Computed values

- Pd₃Sn (space group Pmmn, no. 59): DFT (PBEsol) V/N 16 Å^3/atom; vs observed: Pd3Sn (Pm-3m): volume 15.71 Å³/atom (diffraction)
- In₃GaP₄ (space group Pmm2, no. 25), biaxially strained by -1.5% in the (001) plane: PET-MAD-S 1.6 (machine-learned potential) energy difference ΔE with respect to the unstrained lattice 3.274 meV per atom, mean in-plane stress σ_∥ (positive = tensile) -1.467 GPa
- Mg₂Zn₃O₅ (space group R-3m, no. 166), ε = +2% along [11-20], all other strain components zero: DFT (PBE) directionally averaged hole effective mass (harmonic mean) 1.232 m0, energy difference ΔE with respect to the unstrained lattice 3.137 meV per atom, uniaxial tensile stress (negative in compression) 5.281 GPa
- TaNbC₂ (space group P-6m2, no. 187), biaxially strained by -0.75% in the (0001) plane: WC density of states within about 0.2 eV of the Fermi energy 0.815 states/eV per atom, energy difference ΔE with respect to the unstrained lattice 2.982 meV per atom, mean in-plane stress σ_∥ (positive = tensile) -4.940 GPa
- Sr₂HfSnO₆ (space group I4/m, no. 87): HSE06@PBE calculated band gap 6.0 eV
- Bi2Sb4Te9, sheet, -2% biaxial strain in its plane: HSE06@PBE calculated minimum vertical band gap 1.365 eV
- hexagonal zinc telluride (space group P6₃mc, no. 186), biaxially strained by +1.5% in the (0001) plane: DFT (PBEsol) V/N 29 Å^3/atom; vs observed: unstrained ZnTe (P63mc): volume 27.59 Å³/atom (diffraction)
- Sr₂RuBiO₆ (space group P4/mmm, no. 123): SevenNet-l3i5 (machine-learned potential) V/N 15 Å^3/atom
- lutetium tantalate (space group P-4m2, no. 115): DFT (PBE) V/N 11 Å^3/atom; vs observed: LuTaO4 (P2/c): volume 11.92 Å³/atom (diffraction)
- BiTaSe₄ (space group P-6m2, no. 187), biaxially strained by +1.5% in the (0001) plane: PBE+D3(BJ) V/N 25 Å^3/atom
- Ge₇Si (space group P3m1, no. 156): PET-MAD-S 1.6 (machine-learned potential) softest optical mode frequency at q = 0 (negative if unstable) 50.04 cm-1
- RuGe (space group Pm-3m, no. 221), uniaxial [001] strain of -2.4%: PET-OMat-S (machine-learned potential) energy difference ΔE with respect to the unstrained lattice 8.621 meV per atom, uniaxial tensile stress (negative in compression) -8.467 GPa